{"compound": "Cs2PtF6 (cesium hexafluoroplatinate(IV))", "space_group": "P-3m1, no. 164", "method": "HSE06", "computed bandgap energy [eV]": 4.98}
{"compound": "ordered SrAg2In1.5Al0.5", "space_group": "P-4m2, no. 115", "system": "neutral silver self-interstitial, supercell size: 30 atoms", "method": "r2SCAN+SOC", "D(E) averaged from about 0.4 eV below to about 0.4 eV above EF [states/eV per atom]": 0.444}
{"compound": "reidite (ZrSiO4)", "space_group": "I41/a", "system": "Ru substituting for Zr, 1 in 4", "method": "evGW@r2SCAN", "remark": "doubtful", "computed maximum gap around the Fermi energy [eV]": 2.483, "experiment": "undoped ZrSiO4 (I41/amd): band gap 7.1 eV (estimate from synchrotron-excited luminescence spectra)"}
{"compound": "Al2Zn4Ca", "space_group": "I4/mmm, no. 139", "system": "(101) facet, 12.3-Å-thick slab", "method": "vdW-DF3-opt2", "remark": "doubtful", "D(E) averaged from about 0.2 eV below to about 0.2 eV above EF [states/eV per atom]": 0.454}
{"compound": "ZnMg4Sr", "space_group": "Pmma, no. 51", "method": "HLE17", "D(E) averaged from about 0.4 eV below to about 0.4 eV above EF [states/eV per atom]": 0.500}
{"compound": "Fe4YbGe2", "space_group": "P4_2/mnm, no. 136", "system": "(100) facet, 7.1-Å-thick slab", "method": "PBEsol", "work function [eV]": 4.52}
{"compound": "NpSeO5", "system": "atomically thin sheet", "method": "PBEsol", "a [angstrom]": 4.235, "b lattice parameter [angstrom]": 9.563, "vertical distance between the top and bottom atoms [angstrom]": 3.241}
{"compound": "BiCu3Se4", "space_group": "Pmn2_1, no. 31", "system": "cadmium-on-copper substitution (site 1 of 2), 1 of 12 replaced", "method": "PET-OMAD-S (machine-learned potential)", "ΔE_sub [eV]": -0.57}
{"compound": "YMg2", "space_group": "I4_1/amd, no. 141", "system": "zirconium-on-yttrium substitution, 1 of 8 replaced", "method": "r²SCAN", "a [angstrom]": 4.755, "unit cell dimension c [angstrom]": 27.30, "average distance from the impurity site to the 12 nearest atoms [angstrom]": 3.254, "relative variation of the volume per atom [%]": -2.051}
{"compound": "Ga5CoRh4", "space_group": "P4/mmm, no. 123", "system": "(110) facet, 8.4-Å-thick slab", "method": "PBEsol", "average nearest-neighbor distance ⟨dNN⟩ [angstrom]": 2.504, "geometric slab thickness excluding atomic radii [angstrom]": 6.609, "separation of the closest pair of atoms [angstrom]": 2.368}
{"compound": "HgCd5S3Se3", "space_group": "P3m1, no. 156", "system": "neutral cadmium self-interstitial, 36-atom cell, chemical potentials of the pure elements", "method": "PBEsol", "ΔEf [eV]": 0.93}
{"compound": "MoS2Cl3", "space_group": "P2_1/c, no. 14", "system": "neutral chlorine monovacancy (site 2 of 3), supercell size: 24 atoms", "method": "HSE06+D3(BJ)", "computed maximum gap around the Fermi energy [eV]": 1.818, "computed highest occupied to lowest unoccupied eigenvalue gap [eV]": 1.818, "total magnetic moment per cell [μB]": 1, "largest on-site spin moment [μB]": 0.964}
{"compound": "Sc6GeSe2S3", "space_group": "C2/m, no. 12", "system": "neutral selenium monovacancy, supercell size: 36 atoms", "method": "r²SCAN", "average outward relaxation of the first-neighbor shell around the defect [angstrom]": -0.002, "largest atomic shift in the host crystal [angstrom]": 0.054}
{"compound": "TaScMgO5", "space_group": "Amm2, no. 38", "system": "sulfur-on-oxygen substitution (site 2 of 6), 1 of 30 replaced", "method": "r²SCAN", "remark": "doubtful: the cell isn't fully relaxed", "ΔE_sub [eV]": 4.73}
{"compound": "Cu4Ag2Ni", "space_group": "I4mm, no. 107", "method": "PBEsol", "D(E) averaged from about 0.4 eV below to about 0.4 eV above EF [states/eV per atom]": 0.475}
{"compound": "Cu4Ni2Sc", "space_group": "I4/mmm, no. 139", "system": "(101) facet, 3.7-Å-thick slab", "method": "LDA", "D(E) averaged from about 0.2 eV below to about 0.2 eV above EF [states/eV per atom]": 0.608}